Computed values

compound & space group & case & method & remark & result & measured \\
\hline
calcium indium germanide (CaInGe) & P-62m & cell parameters taken from CaCdGe & DFT-r2SCAN & doubtful & density of states within about 0.2 eV of the Fermi level 0.286 states/eV per atom & - \\
IrPtGeSi & P21/m & -4.5% uniaxial strain along [010], other dimensions held & DFT-PBEsol & - & mean distance to the nearest neighbour 2.405 Å; shortest distance from Pt to its first shell of neighbours 2.420 Å; longest distance from Pt to its first shell of neighbours 2.802 Å & - \\
titanium tin oxide (TiSn3O8) & Cmmm & - & DFT-PBE & - & calculated band gap 1.89 eV & - \\
AuHgPbAs2 & Cm & - & DFT (LDA) & - & calculated band gap 0.00 eV & - \\
GeSiN2O & Cm & +1% (001) biaxial strain & HSE06@PBE & - & calculated smallest direct gap 5.017 eV & - \\
niobium titanium oxide (NbTi3O8) & C2/m & -0.75% (001) biaxial strain & PET-OMat-S (machine-learned potential) & - & energy relative to the unstrained cell 1.133 meV/atom; mean in-plane stress, positive in tension -2.223 GPa & - \\
WSeTe & P63mc & - & DFT-PBEsol & - & calculated smallest direct gap 1.378 eV & - \\
Mn2AsCl & P4mm & +1.5% shear strain between [110] and [001] & rev-vdW-DF2 & - & density of states within about 0.4 eV of the Fermi level 0.371 states/eV per atom; largest spin moment on one atom 3.453 μB; energy relative to the unstrained cell 0.203 meV/atom; shear stress 0.208 GPa & - \\
ordered Ge0.5Sn0.5O2 & P21/c & +1.6% (001) biaxial strain & PET-MAD-S 1.6 (machine-learned potential) & - & energy relative to the unstrained cell 5.818 meV/atom; mean in-plane stress, positive in tension 5.296 GPa & - \\
La-Sc-Nb compound La2ScNb & Pmm2 & - & PET-OMat-S (machine-learned potential) & - & lowest optical phonon at the zone centre (negative if imaginary) 25.84 cm⁻¹ & - \\
B2 ruthenium monoaluminide & Pm-3m & - & WC & - & density of states within about 0.2 eV of the Fermi level 0.768 states/eV per atom; mean Fermi velocity 5.721 10⁵ m/s & - \\
Al3PAs2 & P3m1 & - & DFT-PBE & - & elastic constant C13 35.87 GPa; elastic constant C33 144.8 GPa; elastic constant C44 37.20 GPa; Poisson's ratio (Hill average) 0.256; Vickers hardness (empirical estimate) 6.360 GPa; longitudinal speed of sound in a polycrystal 6.327 km/s & - \\
GaAlP2 & P-4m2 & - & GFN1-xTB (tight binding) & - & volume 21.9 Å³ per atom & - \\
titanium niobium carbide (TiNbC2) & R-3m & - & DFT-PBEsol & - & density 6.535 g/cm³; mean distance to the nearest neighbour 2.179 Å; lattice constant a 3.096 Å; lattice constant c 15.13 Å; mean distance from the Nb site to its 6 nearest neighbours 2.205 Å & - \\
B2 W0.5Mo0.5 & Pm-3m & input structure in space group P4/mmm & DFT-r2SCAN & - & calculated band gap 0.00 eV & - \\
Ta-Co-Al compound TaCoAl2 & I-4m2 & - & vdW-DF-C09 & - & density of states at the Fermi level 0.612 states/eV per atom; mean Fermi velocity 3.177 10⁵ m/s & - \\
tungsten monophosphide & I41md & cell parameters taken from TaP & PET-MAD-S 1.6 (machine-learned potential) & - & elastic constant C44 81.54 GPa; Poisson's ratio (Hill average) 0.281; longitudinal speed of sound in a polycrystal 4.947 km/s; transverse speed of sound in a polycrystal 2.729 km/s; elastic Debye temperature 361.8 K & unstrained WP (Pnma): Debye temperature 472 K (single crystal, calorimetric, low-temperature specific heat) \\
AgCuAl3 & R3m & - & DFT (LDA) & - & density of states within about 0.2 eV of the Fermi level 0.313 states/eV per atom & - \\
Ni-Ag-Sn compound Ni2AgSn & Fm-3m & +1.5% [111] uniaxial strain & WC & - & density of states within about 0.2 eV of the Fermi level 0.551 states/eV per atom; mean Fermi velocity 6.288 10⁵ m/s & - \\
Ti-Ag compound TiAg & P4/nmm & cell parameters taken from TiCu & optB88-vdW & - & density of states within about 0.2 eV of the Fermi level 0.470 states/eV per atom; mean Fermi velocity 4.807 10⁵ m/s & - \\
LaYCuO4 & Aem2 & - & DFT-PBE & - & volume 13.3 Å³ per atom & - \\
ordered K0.5Li0.5TaO3 & R3 & pressurized to 9 GPa & DFT-PBEsol & - & change in volume -7.871 % & - \\
Al3P2As & P3m1 & - & PBE+D3 & - & hole mass (harmonic mean over directions) 0.313 m_e; shear modulus (Hill average) 45.96 GPa; Young's modulus (Hill average) 115.5 GPa; elastic constant C11 149.1 GPa; elastic constant C12 48.62 GPa & - \\
cubic perovskite cesium triiodogermanate & - & - & DFT (LDA) & - & calculated band gap 0.28 eV & CsGeI3 (perovskite): band gap 1.6 eV \\
GaS & - & sheet & DFT-r2SCAN & - & mean electron effective mass 0.51 electron masses & - \\
Fe3Co2Pd5 & C2/m & +1.6% biaxial strain in the (100) plane & EAM (force field) & - & volume 13.5 Å³ per atom & - \\
SrSnO3 & P4/mbm & - & DFT (LDA) & - & density 6.528 g/cm³; mean distance to the nearest neighbour 2.144 Å; lattice constant a 5.618 Å; lattice constant c 4.099 Å; mean distance from the Sn site to its 6 nearest neighbours 2.040 Å & SrSnO3 (orthorhombic, Pnma): density 6.56 g/cm³ (powder, X-ray density) \\
silicon(IV) oxide & Cc & -3% [100] uniaxial strain & Tersoff (force field) & - & volume 15.7 Å³ per atom & unstrained SiO2 (Cc): volume 14.74 Å³/atom (diffraction) \\
lithium indium bromide (LiInBr4) & Cmmm & - & PBE0 & - & calculated band gap 3.38 eV & - \\
ordered In0.5Ga0.5Te0.5Se0.5 & Ima2 & +2% [100] uniaxial strain & rSCAN & - & calculated band gap 0.00 eV & - \\
ordered NiCl1.5Br0.5 & C2/m & +3% (001) biaxial strain & DFT (LDA) & doubtful & mean electron effective mass 1.22 electron masses & - \\
CdI2-type magnesium diiodide & - & - & DFT (LDA) & - & elastic constant C33 25.15 GPa; elastic constant C44 7.09 GPa; Poisson's ratio (Hill average) 0.256 & - \\